formula  symmetry  system  theory  remark  result  expt.
Cu₄SnN₄  P-43m, No. 215  -  rSCAN  doubtful: it includes the strain energy of another functional's geometry  formation energy 0.74 eV per atom  -
Hf₄Zr₆AlVN₁₂  C2, No. 5  -  PBEsol  -  volume 11.2 Å³ per atom  -
RuRh5  C2/m  (100) surface, 5.7 Å film  PET-OMat-S (machine-learned potential)  -  surface energy 2.41 J/m²  -
Ga3P2As  Imm2  (010) surface, 11.7 Å film  PBE+SOC  -  calculated band gap 0.90 eV  -
rocksalt calcium telluride  Fm-3m, No. 225  -  PBEsol  -  lattice constant a 6.299 Å; density 4.455 g/cm³; mean distance to the nearest neighbour 3.150 Å; mean distance from Ca to its 6 nearest neighbours 3.150 Å  a = 6.358 Å (cubic), density 4.33 g/cm³ (B1)
hexagonal diiron phosphide  -  -  PBE  -  formation energy -0.47 eV per atom  formation enthalpy -38.5 kcal/mol (298 K)
ZnSiPAs  R3m, No. 160  (11-20) slab, 5.7 Å thick layer  LDA  -  work function 5.47 eV  -
Ba₂SrPbO  P4/mmm, No. 123  Zr_Sr defect, +3.6% equibiaxial strain parallel to (001), Zr doping level 16.7%  PBE  doubtful: the moment doesn't fit the electron count, so bands are partly filled on this k-mesh  net spin moment of the cell 1.449 μB; largest spin moment on one atom 0.609 μB  -
WMoS₂Te₂  P-6m2, No. 187  Bi_Te defect, 1 of 8 replaced  SevenNet-l3i5 (machine-learned potential)  doubtful: it includes the strain energy of another functional's geometry  substitution energy 1.02 eV  -
WSiC2  P63mc  -  PBEsol  -  density of states within about 0.2 eV of the Fermi level 0.457 states/eV per atom  -
hexagonal gallium(III) nitride  -  -  optB88-vdW  doubtful: it includes the strain energy of another functional's geometry  formation energy -0.72 eV per atom  formation enthalpy -100 kJ/mol, or -0.54 eV/atom
Si₃GeSn₂  Imm2, No. 44  (1 0 0) slab, 6.2 Å film with H-terminated surfaces  LDA  doubtful: it includes the strain energy of another functional's geometry  surface energy relative to the bulk and H2 molecules 0.210 J/m²  -
nickel diantimonide (NiSb₂)  Pnnm, No. 58  (0 1 0) slab, 12.5 Å thick layer  r²SCAN  -  density of states within about 0.2 eV of the Fermi level 0.505 states/eV per atom  -
baddeleyite-type titania  -  (0 1 0) slab, 4.9 Å thick layer  PBE  doubtful: it includes the strain energy of another functional's geometry  surface energy 1.50 J/m²  TiO2 (rutile, P42/mnm): mean surface energy 2.2 J/m² (anhydrous surface)
Cs4SnPb3Cl12  Im-3m  -  PBEsol  -  mean electron effective mass 0.23 electron masses  -
Cu3Au-type PtCu₃  -  (1 1 1) slab, 6.5 Å thick layer  PBE  -  work function 5.10 eV  -
GaAlN₂  -  (110) slab, slab thickness ca. 8 Å, Miller indices {100} referred to the underlying cubic lattice  WC  -  ionization potential 4.40 eV  -
Ge₃SSeTe  P3m1, No. 156  (11-20) slab, 5.9 Å thick layer  PBEsol  -  ionization potential 4.81 eV  -
B20 PtAl  P2₁3, No. 198  (0 0 1) slab, 12.2 Å thick layer  WC  -  work function 4.56 eV  -
ScAlAs2  R-3m  S substituting for As, 12.5% S  PBE  -  lattice constant a 3.779 Å; lattice constant c 18.92 Å; mean distance from the doped site to its 6 nearest neighbours 2.732 Å; change in volume per atom -1.016 %  -
SiGe  P3m1, No. 156  neutral Geᵢ defect, supercell of 32 atoms  PBEsol  -  calculated gap between filled and empty levels 0.000 eV  -
Sb₄SeSTe₄  Pm, No. 6  two-dimensional structure, N = 2 layers  r2SCAN+rVV10  doubtful  electron affinity 4.29 eV  -
WHfS₂Te₂  P-6m2, No. 187  -  PBE+D3(BJ)  -  lattice constant a 3.265 Å; lattice constant c 13.83 Å  -
SiPCl  P1, No. 1  Te_Cl defect, 1 of 10 replaced  r2SCAN+D4  doubtful: it includes the strain energy of another functional's geometry  substitution energy 1.76 eV  -